Computed values

| Compound | Space group | experiment | Theory | Remark | Result |
|---|---|---|---|---|---|
| TiN on 2.9 nm HfO2 and 0.4 nm SiO2, cap plane with 1 Al and 1 Y, contact plane with 1 Pd and 1 Ru | - | - | Our DFT code (LDA) | - | transistor threshold voltage V_TH 0.490 V; log₁₀ of the leakage current density through the gate stack -8.31 A/cm²; channel charge per unit area 3.16 10¹²/cm²; effective work function 4.70 eV; separation work 7.40 J m⁻² |
| Dy2 Ni2 Sn1 | Immm | - | r2SCAN | - | theoretical density 9.50 g/cm^3; formation energy ΔE_cp relative to the most competing phases 14 meV atom⁻¹; electronic density of states at the Fermi level N(E_F) 0.60 per eV per atom |
| Be1 Os2 V1 | Fm3̄m | - | r2SCAN | - | net magnetization 0.00 μB/atom |
| Pd₃Rh overlayer on Rh(111) (+2% strain, 200 °C) | - | - | RPBE harmonic vibrations | - | adsorbate–substrate stretch frequency of on-top CO 487 1/cm; C–O stretch frequency of on-top CO 2016 1/cm |
| Si: silicon with 2 B, 1 F and 1 H added, and 1 Si removed, in charge state −1, structure ea887b | - | - | Our DFT code (PBEsol) | - | energy change from the start -0.01 eV |
| BMe2Cl, 300 °C | - | - | B3LYP-D3(BJ) saddle energies with OrbMol vibrations in transition-state theory | - | log₁₀ of the selectivity S for oxide -3.40 |
| GaP with 1.2×10¹⁵ cm⁻³ Mg at +0.52% strain | - | - | VASP (PBEsol) | - | dopant ionisation energy 43.5 meV; root-mean-square radius 2.58 nm |
| Hf6Hg4C5 | P-3m1 | - | r2SCAN | - | V/N 15.9 Å3/atom |
| pure-silica chabazite (SiO2) | R-3m | SiO2 (P3121): volume 12.56 Å³/atom (diffraction) | r2SCAN | - | V/N 22.0 Å3/atom |
| 32 µm of 3C-GaN, doped to 2e15 cm⁻³ | - | - | Golden-rule ionisation rates on PBE orbitals with energies corrected to HSE06 | - | hole ionization threshold 4.15 eV |
| monoclinic Dy2O3 | C2/m | Dy2O3 (Ia-3): density 8300 kg/m³ | r2SCAN | - | theoretical density 9.06 g/cm^3; formation energy ΔE_cp relative to the most competing phases 26 meV atom⁻¹ |
| Ag1 Bi1 Sr1 | P4/nmm | - | r²SCAN+rVV10 | - | net magnetization 0.00 μB/atom |
| Ru-supported Co₃/Rh₁/Ag₂ film (layers listed bottom to top) | - | - | PBEsol | - | elastic energy of the magnetic layer and cap 2.22 J m⁻² |
| Be4 H1 Hf2 Zr1 | Imm2 | - | r2SCAN | - | theoretical density 7.75 g/cm^3; cohesion energy 4.73 eV/atom; electronic density of states at the Fermi level N(E_F) 0.536 per eV per atom |
| Σ5(210) grain boundary in tungsten with segregated boron | - | - | VASP (PBEsol) | - | separation work 6.34 J m⁻²; grain-boundary segregation energy E_seg -4.79 eV per solute; grain-boundary embrittlement energy E_emb -1.12 eV per solute; segregation energy of the most weakly bound solute -4.79 eV |
| Ag1 Br1 Hg1 Se1 | Pmma | - | G₀W₀@r²SCAN | - | calculated G₀W₀ quasiparticle band gap 2.12 eV |
| B3 Cu2 Ir4 | Immm | - | r2SCAN | - | theoretical density 14.77 g/cm^3; formation energy ΔE_cp relative to the most competing phases 48 meV atom⁻¹; cohesion energy 6.24 eV/atom; electronic density of states at the Fermi level N(E_F) 0.26 per eV per atom |
| BaAg4S3 | P1 | - | r²SCAN+rVV10 | - | formation energy from the elements -0.66 eV/atom |
| Cu2As | P-62m | Cu2As (P4/nmm): volume 14.21 Å³/atom (diffraction) | r2SCAN | - | V/N 14.4 Å3/atom |
| Sc2O2ICl | Pmmn | - | HSE06+D3 | - | calculated energy gap 3.16 eV |
| Al2 Be3 Co1 | R3̄m | - | r2SCAN | - | net magnetization 0.00 μB/atom |
| Ba1 Mg4 Sb4 Sr1 | P3̄m1 | - | HSE06 | - | formation energy from the elements -0.91 eV/atom |
| Ba1 Nb1 S3 | P6₃/mmc | - | r2SCAN | - | net magnetization 0.00 μB/atom |
| Br1 Ni2 Y2 | P6₃/mmc | - | PBEsol | - | V/N 21.0 Å3/atom |
| (201) In1 Pt2 Zr2 surface | P4/mbm | - | RPBE | - | RPBE dissociative adsorption energy of CH₄ (adjacent fragments) 0.44 eV |
| GaSe, doped with 10^18.2 cm⁻³ Cd and 10^20.5 cm⁻³ Te, grown at 900 °C with anion share 1 | - | - | VASP (PBEsol with hybrid band edges) | in holes, at the solubility limit | base-10 logarithm of the doping limit per cm³ 16.56 |
| B2 P3 Re1 Si1 | P6₃mc | - | HSE06 with spin-orbit coupling | - | difference between the direct and fundamental band gaps (HSE06+SOC) 0.15 eV; HSE06 band gap reduction due to spin-orbit coupling 0.05 eV |
| (112) La1 Pd1 Si1 surface | I4₁md | - | RPBE | on the Si side of (112), nearest to Si | dissociative adsorption barrier of gas-phase N₂ (RPBE) 0.79 eV; RPBE dissociative adsorption energy of N₂ (adjacent fragments) -1.06 eV |
| B2 C2 La1 Th1 | C2/m | - | r2SCAN | - | V/N 16.1 Å3/atom |
| HfO2: monoclinic HfO2 with 1 N, 1 Si and 1 H added, and 1 O removed, in charge state +2, structure eef6aa | - | - | Our DFT code (PBEsol) | - | energy change from the start 1.04 eV |
| ZnTe with 20% MgTe, doped with 10^18 cm⁻³ Li, grown at 800 °C with anion share 1 and 10^−1 bar of hydrogen, annealed at 500 °C | - | - | VASP (PBEsol with hybrid band edges) | - | base-10 logarithm of the equilibrium solubility in cm⁻³ 20.77; dopant chemical potential relative to saturation -0.489 eV |
| Cu2 Mg1 Y2 | P4/mbm | - | r2SCAN | - | theoretical density 5.07 g/cm^3; formation energy ΔE_cp relative to the most competing phases -13 meV atom⁻¹; cohesion energy 3.78 eV/atom; electronic density of states at the Fermi level N(E_F) 1.07 per eV per atom |